Si6 Ti2 W1, (100)-cut slab, about 8 Å thick ({001} on the underlying tetragonal axes), with Al for the outermost Si by GGA-PBEsol → calculated band gap 0.00 eV
Be3 O4 Zn1(010) surface (Amm2, #38), 6.8 Å film by GGA-PBE → surface energy per unit area 2.67 J/m²
N2 Si1 Zn1 (R3m, #160), neutral Zn-on-Si antisite defect (ZnSi), 28-atom cell, from the pure elements by GGA-PBEsol → defect formation energy 1.87 eV
Ge1 O8 Si1 Sn2 (Imm2, #44) by GGA-PBEsol → enthalpy of formation -1.95 eV/atom
Au (Fm-3m), (001) surface, 6.2 Å film by GGA-PBEsol → N(E) within ~0.2 eV of EF 0.348 states/eV per atom
MoGeSi (I4mm) by GGA-PBEsol → second-order elastic constant C33 433.0 GPa, second-order elastic constant C44 182.0 GPa
As4 Ta5(110) surface (I4/m, #87), 6.9 Å film by GGA-PBE → E_vac − EF 3.95 eV
K2 Nb1 O6 Ta1 (Pm, #6), neutral O vacancy defect (VO) (site 5 of 5), 30-atom cell, from the pure elements by GGA-PBEsol → defect formation energy 5.27 eV
Ge4 S1 Te3 (Cm, #8), neutral Te-on-Ge antisite defect (TeGe) (site 2 of 3), 32-atom cell by GGA-PBE → calculated occupied-unoccupied gap 0.000 eV
Al6 Cu2 Ru1 (P-3m1, #164), neutral Cu vacancy defect (VCu), 36-atom cell by GGA-PBE → N(E) within ~0.4 eV of EF 0.374 states/eV per atom
rhombohedral LaAlO3 (R-3c, #167) by GW (G0W0 from PBE) → calculated band gap 5.83 eV; vs observed: band gap = 5.6 eV (single crystal, optical measurement)
γ-InSe (R3m, #160), two-dimensional structure, 1 layer by DFT-LDA → electron effective mass 0.17 m0
Al1 Hg1 In1 Te4 (I-4, #82) by GGA-PBEsol → cell length a 6.128 angstrom, length of lattice vector c 12.25 angstrom
2H-Ag(11-20) surface, 7.3 Å film by SCC-DFTB (tight binding) → surface energy per unit area 1.24 J/m²; vs observed: Ag (Fm-3m): mean surface energy = 1.13 J/m²
Zn2SeTe (R3m), (11-20) surface, 8.4 Å film by PW91 (remark: doubtful: it includes the strain energy of another functional's geometry) → surface energy per unit area 0.24 J/m²
In2SbP (P-4m2) by revTPSS → excess enthalpy over a mechanical mixture of F-43m InP and F-43m InSb 47.16 meV/atom
Ge1 N8 Si5 (I-4, #82), Bi dopant on a Si site (BiSi) (site 2 of 2), 1 in 10 by HSE → calculated largest energy gap near the Fermi level 1.620 eV, calculated occupied-unoccupied gap 0.836 eV, max. atomic spin moment ms 0.155 μB
Hf1 Mo1 O8 Ti1 W1 (Pmmm, #47) by AM05+U (remark: doubtful: it includes the strain energy of another functional's geometry) → excess enthalpy over a mechanical mixture of Pmmm HfW2TiO8 and Pmmm HfMo2TiO8 -12.23 meV/atom
LiAgSe (P21), (100) surface, 8.2 Å film by GGA-PBEsol → average nearest-neighbor distance 2.517 angstrom, slab thickness between the outermost nuclei 7.824 angstrom, shortest interatomic contact 2.457 angstrom
Al1 As3 Ga4 P2 (R3m, #160) by GGA-PBEsol → electron effective mass 0.09 m0
zinc-blende GaN (F-43m) by WC → calculated band gap 1.64 eV; vs observed: band gap = 3.24 eV (zincblende, 300 K, direct)
Si2 Ti1 W1(010) surface (P-6m2, #187), 4.5 Å film by DFT-LDA (remark: doubtful: it includes the strain energy of another functional's geometry) → surface energy per unit area 2.46 J/m²
C1 Nb1 Ta1(11-20) surface (P3m1, #156), 6.2 Å film by DFT-LDA → N(E) within ~0.2 eV of EF 0.901 states/eV per atom
Sb2 Se3 (Pnma, #62), two-dimensional structure, 2 layers by PBE+D3(BJ) → cleavage energy Ecl 0.55 J/m²
C2 Si1 Ta1 (P3m1, #156), In dopant on a Ta site (InTa), 1 in 9 by GGA-PBE → N(E) within ~0.4 eV of EF 0.305 states/eV per atom
Cr1 O6 W1 (Imma, #74) by GGA-PBEsol → enthalpy of formation -1.79 eV/atom
Ga1 In1 Se2 (R3m, #160) by PET-MAD-S 1.6+D3(BJ) (machine-learned potential) → average volume per atom 26.8 Å³/atom
Ag3 Au1(0001) surface (P6_3/mmc, #194), 11.8 Å film by DFT-LDA (remark: doubtful) → N(E) within ~0.2 eV of EF 0.373 states/eV per atom
Al2 O7 Rb2 Sb2 (P-3m1, #164) by GGA-PBE → enthalpy of formation -2.16 eV/atom
matlockite-type SrFCl by PBE+D3 → electron effective mass 0.57 m0
C1 N1 Nb1 Ta1 (Pmm2, #25), P dopant on a N site (PN) (next to 2 Nb and 4 Ta), 12.5% P by GGA-PBEsol → cell length a 3.145 angstrom, b-axis lattice constant 4.460 angstrom, length of lattice vector c 6.364 angstrom, mean distance between the dopant and its 6 nearest neighbours 2.433 angstrom, per-atom volume change ΔV/V0 3.395 %
PtNiAl3 (P3m1), (11-20) surface, 8.3 Å film by DFT-LDA (remark: doubtful: it includes the strain energy of another functional's geometry) → surface energy per unit area 1.78 J/m²